Computed values

HSE06 predicts that massicot (PbO) has a calculated smallest direct gap of 3.26 eV. Experimentally, PbO (P4/nmm) has a smallest direct gap of 2.84 eV (300 K, optical absorption).
HSE06 gives PbSb2F12 (P-1) a calculated smallest direct gap of 7.01 eV and a calculated Eg (with SOC) of 6.55 eV.
HSE06 gives K2PdH6 (Fm-3m) a calculated smallest direct gap of 4.50 eV.
HSE06 gives LiSi2N3 (Cmc2_1) a calculated smallest direct gap of 6.97 eV.
HSE06+D3 predicts that BiMoO4Cl (C2/m) has a calculated smallest direct gap of 3.60 eV, a ρ of 6.14 g/cm^3 and a formation energy ΔEcp relative to the most competing phases of 61 meV/atom.
HSE06 gives olivine-type BeAl2O4 a calculated smallest direct gap of 8.33 eV. When it is measured, the band gap is 9.0 eV (chrysoberyl, single crystal).
HSE06 gives LuN (Fm-3m) a calculated smallest direct gap of 1.58 eV. Experiment gives it a smallest direct gap of 1.55 eV (optical absorption edge).
HSE06 gives Ba2TeF2 (P-3m1) a calculated smallest direct gap of 3.07 eV.
HSE06 gives BaBiO2I (Cmcm) a calculated smallest direct gap of 4.27 eV.
HSE06 gives LiCuBr2 (I41/amd) a calculated smallest direct gap of 4.25 eV.
HSE06 gives HfSnO4 (Cmmm) a calculated smallest direct gap of 4.17 eV.
HSE06+D3 gives K2LiBi (P6_3/mmc) a calculated smallest direct gap of 0.78 eV, a ρ of 3.75 g/cm^3 and a formation energy ΔEcp relative to the most competing phases of 56 meV/atom.
r²SCAN gives La2Be2SiO7 (P2_1) a calculated smallest direct gap of 5.09 eV.
HSE06 gives Cs3Er2Cl9 (R-3c) (remark: 4f levels left out) a calculated smallest direct gap of 6.33 eV.
HSE06 gives K3VO4·3H2O (R3) a calculated smallest direct gap of 5.49 eV.
HSE06 gives Sr3SnSe4 (I4_132) a calculated smallest direct gap of 2.91 eV.